compound, space group, case, functional, remark, result, expt.
Pt3Au2, #164, -, LAK, doubtful: it includes the strain energy of another functional's geometry, formation enthalpy 0.1 eV per atom, -
ordered Ga0.25Al0.75N, #115, under biaxial strain of -1% in the (100) plane, hybrid DFT (HSE06), -, calculated min. direct gap 4.528 eV, "Ga0.25Al0.75N (alloy, wurtzite, P63mc): band gap = 5.25 eV (film, 300 K, deep-UV photoluminescence)"
LiNbO3-type ZnSnO3, -, +0.75% uniaxial deformation along [0001], DFT (r2SCAN), -, static relative permittivity 16, -
MgZn2S3, P3m1, at 0.5 GPa, DFT (r2SCAN), -, cell volume per atom 20 A^3/atom, -
Ag2CdSnSTe3, #8, -, PET-OMat-S (machine-learned potential), -, wavenumber of the lowest-lying optical phonon at the Brillouin zone centre (negative if imaginary) 29.46 cm^-1, -
Al2CO, #115, under biaxial strain of -2% in the (001) plane, DFT (r2SCAN), -, a 3.207 Å; lattice constant c 4.247 Å; calculated density 3.116 g/cm³; mean nearest-neighbour (NN) spacing 1.910 Å; shortest O–X distance (X in the first shell) 1.952 Å; maximum first-shell bond length around oxygen 1.952 Å, "unstrained Al2CO (wurtzite type, P63mc): density = 3.09 g/cm³ (X-ray density, x-ray diffraction)"
NaInO2, I-42d, -, HISS, doubtful: it relaxed to a cell whose proportions differ from the given one's by over 8%, wavenumber of the lowest-lying optical phonon at the Brillouin zone centre (negative if imaginary) 151.1 cm^-1, -
Li3Au3HF5, Cm, -, SevenNet-l3i5+D3(BJ) (machine-learned potential), -, formation enthalpy -1.6 eV per atom, -
MnFeCoNi, #119, -, PET-OMat-S (machine-learned potential), -, frequency of the highest optical mode at Γ in the computed cell 286.9 cm^-1; excess enthalpy over a mechanical mixture of I-4m2 Mn2CoNi and I-4m2 Fe2CoNi 7.413 meV/atom, -
AgNaSn2F6, #146, -, DFT (PBEsol), -, formation enthalpy -2.1 eV per atom, -
TiIr, #63, -, r2SCAN+rVV10, -, cell volume per atom 15 A^3/atom, TiIr (P4/mmm): volume = 14.74 Å³/atom (diffraction)
Sc2S3, P21/m, -, DFT (r2SCAN), -, direction-averaged optical dielectric constant 6.579; polarization-averaged long-wavelength refractive index 2.565, -